{"formula": "antiferrodistortive STO", "observed": "band gap 3.25 eV (perovskite, single crystal, 8 K, time-gated photoluminescence)", "xc": "DD-PBE0", "theoretical bandgap [eV]": 3.43}
{"formula": "ScAlBi2O6", "sg": "#8", "xc": "DFT-LDA", "theoretical bandgap [eV]": 1.89}
{"formula": "GeSiC", "sg": "P3m1", "case": "at 9 GPa", "xc": "DFT (PBEsol)", "theoretical bandgap [eV]": 0.00}
{"formula": "ZrGeO4 (zirconium germanate)", "sg": "#141", "xc": "HSE06 hybrid DFT", "theoretical bandgap [eV]": 6.28}
{"formula": "Zr3S4Se2", "sg": "#8", "xc": "PBE0", "theoretical bandgap [eV]": 2.11}
{"formula": "TiTaCu2Ge4", "sg": "#99", "xc": "optB88-vdW", "theoretical bandgap [eV]": 0.00}
{"formula": "AlSbO4 (aluminum antimonate)", "sg": "#152", "case": "in the AlAsO4 lattice", "xc": "HSE06 hybrid DFT", "theoretical bandgap [eV]": 4.59}
{"formula": "Fe3Ge", "sg": "#221", "case": "biaxially strained by +0.8% in the (001) plane", "xc": "LDA+SOC", "theoretical bandgap [eV]": 0.00}
{"formula": "YGe", "sg": "P21/m", "observed": "YGe (Cmcm): band gap 0 eV (metallic, no gap)", "xc": "HSE06 hybrid DFT", "theoretical bandgap [eV]": 0.00}
{"formula": "Ba5Ca", "sg": "#123", "xc": "WC", "theoretical bandgap [eV]": 0.00}
{"formula": "In2AlP2Sb", "sg": "P-3m1", "xc": "MS0", "theoretical bandgap [eV]": 0.00}
{"formula": "Li2Ta2SeS3", "sg": "#156", "case": "uniaxially strained by +0.75% along [1-100]", "xc": "TASK", "theoretical bandgap [eV]": 1.09}